At the SG4 level, the (11-20) surface plane of BaNiF6 (R-3m) (film 3.7 angstroms in thickness) shows a calculated smallest direct gap of 1.525 eV.
According to hybrid DFT (HSE06), the (110) surface of Lu2Zr2O7 (C2/m) (10.9 Å film) has a calculated band gap of 5.0 eV.
According to optB88-vdW, Hf substituting for Zr (site 2 of 2) in Zr4GaN2S (P-6m2) (1 in 16) has a density of states within about 0.4 eV of the Fermi level of 0.406 states/eV per atom.
At the DFT (PBEsol) level, the neutral V_Si defect (site 4 of 4) in Zr3NbSi4C8 (Pm) (32-atom supercell, referenced to the pure elements) shows a defect formation energy of 3.6 eV.
At the r2SCAN+D3(BJ) level, the neutral Ga_i defect in ordered In0.25Ga0.125Al0.625N (Cm) (supercell size: 32 atoms) (remark: doubtful: the moment doesn't fit the electron count, so bands are partly filled on this k-mesh) shows a calculated widest gap near the Fermi level of 0.754 eV and a calculated gap between filled and empty levels of 0.000 eV.
At the hybrid DFT (HSE06) level, ZrAgInSn (Pmmm) shows a calculated band gap of 0.0 eV.
At the hybrid DFT (HSE06) level, the (010) surface plane of SrSnS2 (P21/m) (film 10.4 angstroms in thickness) shows a calculated band gap of 1.0 eV.
At the DFT (r2SCAN) level, Ca2CrTaO6 (C2/m) (remark: not the ground state) shows a calculated widest gap near the Fermi level of 2.137 eV and a calculated gap between filled and empty levels of 2.137 eV.
According to DFT (PBEsol), Rb2CaZn2Se4 (C2/m) has a mean electron mass of 0.21 electron masses.
At the DFT (r2SCAN) level, the Ir_Ru defect in Mn4RuCo3 (Pmmm) (1/4 substitution) shows a substitution energy of -0.8 eV.
At the DFT (PBEsol) level, CuCrS2 (R3m) shows a largest spin moment on one atom of 2.815 μB. Experimentally, it has an ordered moment of 2.37 μB (for Cr, by neutron diffraction).
According to r2SCAN+rVV10, the W_Ti defect in cubic SrTiO3 (1/8 substitution) has a substitution energy of 4.0 eV.
At the hybrid DFT (HSE06) level, the (11-20) surface of CaZrO3 (R3c) (5.6 Å film) (remark: doubtful: it includes the strain energy of another functional's geometry) shows a surface energy of 1.2 J/m².
At the DFT (r2SCAN) level, the (10-10) surface plane of BaCu2Al (P63/mmc) (film 3.7 angstroms in thickness) shows a mean distance to the nearest neighbour of 2.583 Å, a distance between the film's outermost nuclei of 2.324 Å and a shortest distance between two atoms of 2.370 Å.
According to PET-OMat-S (machine-learned potential), Ca3STe2 (P63/mmc) has a bulk modulus of 41 GPa.
According to DFT (r2SCAN), the (100) surface plane of MgSnP (P4/nmm) (film 4.4 angstroms in thickness) has a work function of 4.1 eV.
According to DFT (r2SCAN), the neutral V_Ge defect (12-fold site) in Hf10Ge7 (P-31m) (Ge-rich limit, 34-atom supercell) has a defect formation energy of 4.1 eV.
According to PBEsol+D3, the (100) surface of Cs4Cl3Br (I4/mmm) (7.0 Å film) has an ionization potential of 5.5 eV.
According to DFT (PBEsol), a (100)-oriented film of ScGeO (~7 Å thick, indexed on the ordered crystal's axes, outermost Sc replaced by La) (remark: doubtful) has a density of states within about 0.2 eV of the Fermi level of 0.365 states/eV per atom.
According to SevenNet-l3i5 (machine-learned potential), Co2MgSi (Immm) has a volume of 12 Å³ per atom.
At the hybrid DFT (HSE06) level, the (100) surface of Pt8In (I4/mmm) (4.2 Å film) (remark: doubtful: it includes the strain energy of another functional's geometry) shows a surface energy of 2.2 J/m².
According to DFT (r2SCAN), a neutral Bi-on-Ca antisite (site 2 of 2) in Ca8BiSb5 (I-4) (28-atom cell, from the pure elements) has a defect formation energy of 2.0 eV.
At the DFT (r2SCAN) level, Mg3Y4Ru2 (P2/m) shows an energy of formation of -0.2 eV per atom.
At the hybrid DFT (HSE06) level, the Zr_W defect in Nb5WC3 (P3m1) (1/4 substitution) shows a substitution energy of -0.9 eV.
According to MS-B86bl, the Ti_Si defect in Ta2Si (I4/mcm) (1/8 substitution) has a density of states within about 0.4 eV of the Fermi level of 0.718 states/eV per atom.
According to hybrid DFT (HSE06), the (100) surface plane of RuIr2Co (I4/mmm) (film 5.6 angstroms in thickness) (remark: doubtful) has a density of states within about 0.2 eV of the Fermi level of 0.610 states/eV per atom.
At the DFT (PBEsol) level, a nanosheet of TaMoSe4 (Cm) (1L) shows an electron affinity of 5.2 eV.
According to DFT (r2SCAN), TiTaRuAl5 (P4/mmm) has a lattice constant a of 3.808 Å, a lattice constant c of 8.418 Å, a density of 6.321 g/cm³, a mean distance to the nearest neighbour of 2.693 Å and a mean distance from Ta to its 12 nearest neighbours of 2.820 Å.
At the DFT (PBEsol) level, the (11-20) surface plane of FeCo2Ni2 (R3m) (film 3.7 angstroms in thickness) (remark: doubtful) shows a spin polarisation near the Fermi level of -75.78 %.
According to DFT (r2SCAN), TiAl2 (P63/mmc) has a volume of 16 Å³ per atom. In the lab, TiAl2 (Cmmm) shows a volume of 16.09 Å³/atom (diffraction).
At the hybrid DFT (HSE06) level, a neutral Ag vacancy in SrLaAg2Ge2 (P-3m1) (24-atom cell) shows a density of states within about 0.4 eV of the Fermi level of 0.493 states/eV per atom.
According to TM, the (010) surface plane of BiTaO4 (Cm) (film 7.9 angstroms in thickness) has an electron affinity of 3.3 eV.